First-principles data

| Crystal | Space group | System | Theory | Remark | Result | expt. |
|---|---|---|---|---|---|---|
| CH on Al-terminated γ-TiAl(110) | - | - | rev-vdW-DF2 | this method missed its lab check | formation energy with CH4(g) and H2(g) as reference states 0.69 eV | - |
| clean ruthenium (0001) surface | - | reaction [C3H7O]* + Hf(NMe2)4 → NMe2* + [C3H7O]Hf(NMe2)3 (Hf(NMe2)4 = tetrakis(dimethylamido)hafnium) at a full inhibitor layer of isopropanol (bound by iPrOH → C3H7O* + ½ H2; 3.8 per nm²), 1.57 nm² surface unit cell | optB88-vdW//r2SCAN+rVV10 | not checked against measurements; the separated products may be too high | reaction energy from the separated reactants to the separated products -0.27 eV | - |
| BPSG (Si28B6P4O75 model, Si:B:P = 14:3:2) | - | reaction P-O + NH3 → P-NH2 + H-O of one molecule with one P-O bond, at one 1.56 Å bond picked as typical, with the attacked P bonded to 4 O, and the leaving O to 1 P and 1 Si at an angle of 151° to the bond, before the molecule comes | r2SCAN+rVV10 | the glass is a bond-switching model | q_Bader(attacked P) 3.76 e; partial charge (Bader) on the leaving O -1.60 e | - |
| the gas-phase abstraction Ru(cymene)(tmm) + OH → Ru(cyclo[C(CH(CH3)2)CHCHC(CH2)CHCH])(tmm) + H2O | - | cymene: p-cymene, tmm: trimethylenemethane | transition-state theory with Eckart tunneling on r2SCAN-D4//ωB97X-D3(BJ) | not checked against measurements; overstated, as the saddle lies below the reactants | base-10 logarithm of the limiting high-pressure rate constant k∞ in cm³ molecule⁻¹ s⁻¹ at 100 °C -9.3; base-10 logarithm of the limiting high-pressure rate constant k∞ in cm³ molecule⁻¹ s⁻¹ at 200 °C -9.2; base-10 logarithm of the limiting high-pressure rate constant k∞ in cm³ molecule⁻¹ s⁻¹ at 300 °C -9.2; base-10 logarithm of the limiting high-pressure rate constant k∞ in cm³ molecule⁻¹ s⁻¹ at 400 °C -9.3 | - |
| gas-phase reaction TiCl3(NEtMe) → TiCl3 + NEtMe | - | - | PBE0-D3(BJ) | - | reactant Ti-N distance to the leaving group 1.823 Å; cumulative Wiberg-Mayer bond order of the leaving ligand to the remaining fragment 1.21; compliance-based force constant of the bond that breaks 395 N/m; net Bader charge on the leaving group in the reactant -0.30 e; De to unrelaxed fragments 337 kJ/mol | - |
| Mn-doped polar orthorhombic Hf0.5Zr0.5O2 (Pca2₁) with Mn on 3.12% of cation sites and charge-compensating vacancies on 1.56% of O sites | - | stress-free, one Zr16Hf15MnO63 SQS, most favourable unconstrained ferroelectric reversal path identified in a cell of 32 f.u. | r2SCAN | not checked against measurements | activation barrier for ferroelectric switching 47.5 meV per formula unit | - |
| a-SiO2 with a surface OH coverage of 4.1 per nm² | - | reaction O-H* + HfCpCl3 → O-HfCl3* + CpH (HfCpCl3 = trichloro(cyclopentadienyl)hafnium) at a full inhibitor layer of acetic acid (bound by AcOH + OH* → C2H3O2* + H2O; 3.4 per nm²), less one molecule per cell,, A = 1.45 nm², P = 10 Pa | transition-state theory on optB88-vdW//r2SCAN+rVV10 | not checked against measurements; one patch of a glass that a learned potential made; the slab has a lower form; with estimated vibrations | log10 of net reaction events per site per second at 150 °C, disregarding competing reactions -5.9; log10 of net reaction events per site per second at 250 °C, disregarding competing reactions -5.2; log10 of net reaction events per site per second at 350 °C, disregarding competing reactions -4.8 | - |
| SiCl2I2* → SiClI2* + Cl* step on the Si-terminated IrSi(011) slab (axes b < a < c) | - | - | harmonic transition-state theory on RPBE//rev-vdW-DF2 | only an estimate, as no saddle converged; the reactant is unbound in this method, so this means little | log10(kf/s⁻¹) at 200 °C 5.4; log10(kf/s⁻¹) at 300 °C 6.8; log10(kf/s⁻¹) at 400 °C 7.8 | - |
| a-TiO2 with a surface OH coverage of 4.1 per nm² | - | reaction O-[C3H9Si]* + MoO2Cl2 → O-MoOCl2(O[C3H9Si])* at a full inhibitor layer of (dimethylamino)trimethylsilane (bound by SiMe3(NMe2) + H* → SiC3H9* + C2H7N; 3.4 per nm²), less one molecule per cell,, 1.46 nm² surface unit cell | r2SCAN+rVV10 | one patch of a glass that a learned potential made | transition-state Bader charge of the reacting Si atom 2.97 e; transition-state Bader charge of the reacting Mo atom 2.59 e | - |
| elementary step SiClF3* + * → SiF3* + Cl* on tetragonal WSi2(112) with Si termination | - | - | r2SCAN+rVV10//rev-vdW-DF2 | not checked against measurements | surface reaction energy ΔE, each adsorbate in its own cell -1.36 eV | - |
| Ge2LuNi2 | I4/mmm | - | r2SCAN + SOC | not checked against measurements | total Fermi surface area, summed over both spins 28.3 Å⁻²; vF (Fermi-surface average) 5.48 ×10⁵ m/s; density of states at the Fermi level 0.604 states/(eV atom) | - |
| hydroxylated α-Al2O3(0001), with 15.3 bridging OH per nm² | - | Al atom (in C3H7AlO; bonded to O, and to 3 O of the surface) of the adsorbed product of the step O-H* + O-AlMe(OiPr)* → (O)2Al(OiPr)* + CH4 (earlier: AlMe2(OiPr) monomer binds at O-H and loses Me as CH4), coverage 0.73 per nm² | r2SCAN ΔSCF on r2SCAN+rVV10 geometries | not checked against measurements; the product may have lower forms | Al 2p3/2 CLS (ref. Al bonded to O and 2 C in gas-phase DMAI) -1.79 eV; initial-state part of the Al 2p3/2 shift (relative to Al bonded to O and 2 C in gaseous AlMe2(OiPr)) -1.01 eV; final-state (screening) part of the Al 2p3/2 shift (relative to Al bonded to O and 2 C in gaseous AlMe2(OiPr)) -0.78 eV | - |
| gaseous FeI(CO) | - | name: carbonyliodoiron | r2SCAN-D4//ωB97X-D3(BJ) | not checked against measurements | vertical ionisation energy (VIE) 8.37 eV; adiabatic IE 8.43 eV; adiabatic electron affinity Eea 1.51 eV | - |
| CaGe | Cmcm | axes c < a < b | RPBE | - | cell length a 4.626 Å; unit cell dimension b 11.041 Å; c-axis lattice parameter 4.077 Å | a = 4.57, b = 10.832, c = 3.998 Å (single crystal, 200 K, single-crystal X-ray diffraction, on the paper's own axes) |
| bare W(110) | - | tetrakis(dimethylamido)zirconium adsorbed, 1.13 nm² cell | r2SCAN+rVV10 | - | energy change on adsorption of the intact molecule (negative if bound) -4.17 eV | - |
| OH-terminated amorphous HfO2 (6.7 OH nm⁻²) | - | band of the O-H stretch of OH bonded to two Hf (the 2nd highest in wavenumber of 3 such; 2 modes per cell), 1.2 nm² supercell | rev-vdW-DF2 | one small patch, and a learned potential made the glass | avg. bond length (stretching bonds) 0.972 Å | - |